Compound; Symmetry; Case; Functional; Remark; Result; experimental value
tetragonal AgBi4Pd; P4/mmm; -; GGA-PBE; -; energy of formation -0.05 eV per atom; -
triclinic O6ReV; P1; -; r²SCAN; -; net moment 0.00 μB per atom; -
monoclinic GeMgNa2S4; Pc; start: r²SCAN; GW (G₀W₀@r²SCAN); -; calculated band gap 4.59 eV; -
rhombohedral CaH2O2; R-3m; -; r²SCAN+rVV10; -; volume 11.2 Å³ per atom; CaH2O2 (P-3m1): volume = 11.04 Å³/atom (diffraction)
cubic GaPdSi; F-43m; -; DFT-LDA; -; "density 7.06 g/cm³; states at Fermi level 0.28 per eV per atom"; -
cubic GeO8Zr3; P-43m; temperature: 300; Boltzmann equation in r²SCAN; -; mean lattice thermal conductivity in r2SCAN at 300 K 7.7 W/(m K); -
CsCl-type CaHg; Pm-3m; -; r²SCAN; -; "share of sunlight that a flat surface absorbs 25 %; plasmonic quality −ε1/ε2 at 555 nm 1.65; reflectance at 555 nm 75 %; transmittance of daylight through a film 10 nm thick 54 %; contrast of the reflectance between polarisations at 555 nm 0 points"; -
orthorhombic As2In4Se3; Imm2; -; r²SCAN; -; volume 29.8 Å³ per atom; -
orthorhombic AuCs3Sn4; Pmmn; temperature: 300; Boltzmann equation in PET-MAD, on a structure that the potential relaxed and DFT didn't; -; "mean lattice thermal conductivity at 300 K by the Boltzmann equation in a learned potential 0.37 W/(m K); lattice thermal conductivity in its best direction at 300 K by the Boltzmann equation in a learned potential 0.56 W/(m K); lattice thermal conductivity in its worst direction at 300 K by the Boltzmann equation in a learned potential 0.22 W/(m K); ratio of the best direction's lattice thermal conductivity to the worst's at 300 K by the Boltzmann equation in a learned potential 2.54; mean lattice thermal conductivity with one isotope of each element at 300 K by the Boltzmann equation in a learned potential 0.37 W/(m K); mean width of the phonons, as a share of their frequency, at 300 K by the Boltzmann equation in a learned potential 6.0 %"; -
rhombohedral As2GeTe4; R-3m; -; r²SCAN+D4; -; volume 27.6 Å³ per atom; -
orthorhombic F6HfPb; Cmme; -; r²SCAN; -; "electronic permittivity 2.84; lowest optical vibration at Γ -34 cm⁻¹; highest vibration at Γ, with the longitudinal shift 571 cm⁻¹"; -
AuS2; C2/c; -; r²SCAN+rVV10; -; energy of formation 0.05 eV per atom; -
IrPd6Pt9P2; C2/m; -; r²SCAN; -; volume 14.9 Å³ per atom; -
rhombohedral LiNO3; R-3c; -; PET-OMAD; -; rise of pressure for each kelvin at fixed volume and 300 K by a learned potential 4.38 MPa/K; -
rhombohedral Cl2INa; R-3m; -; r²SCAN+rVV10; -; energy of formation -1.16 eV per atom; -
orthorhombic GeMgO4Pb; Pnma; -; r²SCAN+rVV10; -; "density 6.16 g/cm³; energy above competing phases 55 meV/atom; cohesive energy 4.96 eV/atom"; -
trigonal MgO6Sb2; P312; -; a calculation of effective masses (r²SCAN on HSE06's structure, without spin-orbit coupling); -; "hole mass in the lightest direction 1.10 mₑ; hole mass in the heaviest direction 14.79 mₑ; holes' distance to the next band at their edge 0.65 eV; electrons' least distance to the next band, among the states near their edge 5.00 eV; holes' least distance to the next band, among the states near their edge 0.00 eV"; -
rhombohedral AlB2Ti2; R-3m; -; r²SCAN; -; energy of formation -0.79 eV per atom; -
Na3Tl; I4/mmm; -; r²SCAN; -; energy of formation -0.10 eV per atom; -
rhombohedral F6MgPt; R-3; -; r²SCAN; -; "density 5.65 g/cm³; energy above competing phases -85 meV/atom; cohesive energy 4.01 eV/atom"; -
NiPo2; P-3m1; -; r²SCAN; -; energy of formation -0.08 eV per atom; -
cubic CaH6InIr; F-43m; -; r²SCAN; -; volume 12.0 Å³ per atom; -
trigonal Ca5MgO18Ti6; P3; -; r²SCAN; -; energy above competing phases 30 meV/atom; -
cubic F3LiRa; Pm-3m; -; r²SCAN+rVV10; without LO-TO splitting; top optical phonon 349 cm⁻¹; -
rhombohedral CSiTh2; R-3m; -; r²SCAN; -; net moment 0.00 μB per atom; -
trigonal AgBr2ClLi2; P-3m1; -; PBEsol, quasi-harmonic to first order; -; "mean linear thermal expansion at 300 K by PBEsol 46.1 10⁻⁶/K; mean Grüneisen parameter at 300 K by PBEsol 2.30; thermal pressure coefficient at 300 K by PBEsol 4.54 MPa/K"; -
rhombohedral N3WY; R3c; -; r²SCAN; -; volume 12.2 Å³ per atom; -
monoclinic Ag2CuRbTe2; C2/m; -; r²SCAN+rVV10; -; volume 26.9 Å³ per atom; -
monoclinic AlCaN3Si; Cc; -; HSE; -; calculated least direct gap 4.76 eV; AlCaN3Si (Cmc21): optical gap = 5.3 eV (powder, absorption edge, approximate, diffuse reflection)
tetragonal H2NbTi2; I4/mmm; -; r²SCAN; -; "density 5.64 g/cm³; energy above competing phases 99 meV/atom; cohesive energy 4.33 eV/atom; states at Fermi level 0.98 per eV per atom"; -
hexagonal Cd2ISr2; P63/mmc; -; GGA-PBEsol; -; resistivity at 300 K 35.0 μΩ cm; -
B33 PtZr; -; -; GGA-PBEsol; -; volume 18.7 Å³ per atom; PtZr (Pm-3m): volume = 18.13 Å³/atom (diffraction)